Calculations on TaV2N3 [#155] with PET-MAD-S 1.6 (machine-learned potential) yield a mean atomic volume of 9 A^3/atom. With DFT (r2SCAN), we obtain for Nb8Co4SnSb3 [#8] ((100) plane strained biaxially by -1.2%) a mean atomic volume of 17 A^3/atom. With vdW-DF-cx, we obtain for Ba2MgB2O6 [#166] a mean atomic volume of 12 A^3/atom. When it is measured, the volume is 12.38 Å³/atom (diffraction). Calculations on Cd2Zn4S5Te [#143] with DFT (r2SCAN) yield a mean atomic volume of 23 A^3/atom. With DFT (r2SCAN), we obtain for ordered AlTe0.5S0.5 [#123] a mean atomic volume of 21 A^3/atom. With PET-OMat-S (machine-learned potential), we obtain for Mn3Ge [P63/mmc] (at 8 GPa) a mean atomic volume of 11 A^3/atom. Calculations on BaSrPt2O6 [#156] with SevenNet-l3i5 (machine-learned potential) yield a mean atomic volume of 16 A^3/atom. Calculations on HfFe4Zr [F-43m] (-1% uniaxial strain along [001]) with DFT (LDA) (remark: doubtful) yield a mean atomic volume of 13 A^3/atom. Calculations on Zr3O [#182] with SevenNet-0 (machine-learned potential) yield a mean atomic volume of 18 A^3/atom. Measurements on Zr3O (R-3c) find a volume of 17.83 Å³/atom (diffraction). Calculations on CePtPO [#129] (at 4 gigapascals) with DFT (r2SCAN) yield a mean atomic volume of 16 A^3/atom. With hybrid DFT (HSE06), we obtain for RbAu2PSe4 [I222] (+0.75% biaxial strain in the (001) plane) a mean atomic volume of 31 A^3/atom. With GFN1-xTB (tight binding), we obtain for InGa3BP5 [#160] a mean atomic volume of 21 A^3/atom.